L12 MnZn3 (Pm-3m): theory against experiment

### Volume
| source | value | notes |
|---|---|---|
| r2SCAN meta-GGA | 13.82 Å³/atom | calculated |
| lab | 14.38 Å³/atom | diffraction |